DFT results

GaCl2I (space group P-1)
functional: MS-B86bl
calculated VBM–CBM gap: 3.6 eV

zinc-blende ZnTe
functional: RS-DDH
calculated VBM–CBM gap: 2.1 eV
experimental value: band gap 2.26 eV (bulk)

LaLuTa2O8 (space group C2)
functional: DFT-HSE06
calculated VBM–CBM gap: 5.7 eV

GaAlMgO4 (space group Imma)
functional: DFT-PBEsol
calculated VBM–CBM gap: 3.9 eV

alpha-bismuth telluride, uniaxial strain ε = -3.6% along [1-100]
functional: r2SCAN+D4
calculated VBM–CBM gap: 0.7 eV
experimental value: unstrained Bi2Te3 (rhombohedral tetradymite, R-3m): band gap 0.15 eV (spectroscopy)

RhV (space group Cmmm)
functional: HISS
calculated VBM–CBM gap: 0.0 eV

AuAgS2 (space group C2/m)
functional: DFT-HSE06
calculated VBM–CBM gap: 0.6 eV

SrAg4Zn (space group P-6m2)
functional: rMS-RPBEl
calculated VBM–CBM gap: 0.0 eV

MgPb3O4 (space group P-43m)
functional: LDA (VWN)
calculated VBM–CBM gap: 0.3 eV

ZnHgBe2S4 (space group P3m1)
functional: DFT-HSE06
calculated VBM–CBM gap: 2.1 eV

strontium orthostannate (space group Cmce)
functional: DFT-r2SCAN
calculated VBM–CBM gap: 3.7 eV
experimental value: optical gap 4.6 eV (roughly, at an unstated temperature, by optical absorption)

LaSbS2F2 (space group Pmn21), (001) plane strained biaxially by +2.25%
functional: mBJ
calculated VBM–CBM gap: 2.4 eV

RuLiF6 (space group P312), (11-20) plane strained biaxially by +2%
functional: vdW-DF-C09
calculated VBM–CBM gap: 0.8 eV

LiCs2SbCl6 (space group Fm-3m), constrained to the Cs2LiYCl6 lattice
functional: DD-r2SCANH
calculated VBM–CBM gap: 4.9 eV

Zn2BeTe3 (space group Imm2)
functional: HISS+SOC
calculated VBM–CBM gap: 2.7 eV

Sc3C2 (space group R-3m)
functional: DFT-PBEsol
calculated VBM–CBM gap: 0.0 eV